{"formula": "rock-salt manganese sulfide", "xc": "PET-OMat-S (machine-learned potential)", "remark": "not the ground state", "mean atomic volume [Å^3/atom]": 15.4, "experiment": "volume 17.82 Å³/atom (diffraction)"}
{"formula": "CsCl-type ruthenium monosilicide", "sg": "Pm-3m, no. 221", "xc": "r²SCAN", "mean atomic volume [Å^3/atom]": 12.4}
{"formula": "AlB3N4", "sg": "P-6m2", "case": "at 1 GPa", "xc": "optB86b-vdW", "mean atomic volume [Å^3/atom]": 10.4}
{"formula": "tetragonal HZO", "sg": "P-4m2, no. 115", "case": "+1.6% uniaxial strain along [110]", "xc": "PBE", "mean atomic volume [Å^3/atom]": 11.5}